First-principles data

At the HSE06@PBE level, an atomically thin sheet of MoSe4W (Pmma) (4L) shows an electron affinity of 3.66 eV.
According to GGA-PBE, the (001) surface of RhO2 (P42/mnm) (4.6 Å film) has a surface formation energy of 2.17 J/m^2.
At the GGA-PBE level, tellurium replacing sulfur (Te(S)) in a sheet of InS (1 in every 18 substituted) (remark: doubtful) shows an electron affinity of 4.57 eV.
According to GGA-PBE, CGeSi2 (R3m) has a mean density of states in a window of roughly ±0.2 eV centred on EF of 0.239 states/eV per atom and an average Fermi velocity of 8.175 10⁵ m/s.
According to GGA-PBEsol, an As4Ta5(110) slab (I4/m) (film thickness 13.8 Å) has a mean nearest-neighbour distance of 2.614 Å, a distance between the top and bottom atomic planes of the slab of 11.63 Å and a minimum interatomic distance of 2.582 Å.
According to GGA-PBE, zinc replacing gallium (Zn(Ga)) (site 2 of 2) in Al2As5Ga3 (Cm) (1 in every 9 substituted) (remark: doubtful) has a ΔE_sub of 0.73 eV.
At the r²SCAN+rVV10 level, an atomically thin sheet of GeS3Se3Sn2 (Cm) (layer number N = 1) shows an orientationally averaged effective hole mass (harmonic average) of 0.528 m₀.
According to GGA-PBE, the neutral tellurium vacancy (V(Te)) (next to 2 Ti and 1 Zr) in a sheet of PTe2TiZr (supercell of 20 atoms) has a geometric thickness (center to center of the outermost atoms) of 6.577 Å, an average outward displacement of the defect's nearest neighbors of 0.127 Å and a maximum change in position of a host atom of 0.162 Å.
According to vdW-DF2, a HfN(10-10) slab (P6_3/mmc) (film thickness 10.9 Å) has a computed bandgap energy of 0.00 eV. Experimentally, bulk HfN (Fm-3m) has a band gap of 0 eV (a metal, no gap).
At the LDA level, Ga substituting for Si in VSiC2 (P3m1) (1 in 9) shows a mean density of states in a window of roughly ±0.4 eV centred on EF of 0.537 states/eV per atom, a spin polarisation near the Fermi level of 16.07 % and a largest local magnetic moment (spin contribution) of 0.577 μ_B.
At the GGA-PBE level, AlIn3O6 (R3) shows a mass density of 6.485 g/cc, a mean nearest-neighbour distance of 2.017 Å, a unit-cell edge length a of 5.392 Å, a c lattice constant of 14.26 Å, a mean In–neighbor distance (6 nearest neighbors) of 2.219 Å and a mean Al–neighbor distance (6 nearest neighbors) of 1.969 Å.
According to LAK, NbS3SeSn (P3m1) has a mean density of states in a window of roughly ±0.4 eV centred on EF of 0.341 states/eV per atom.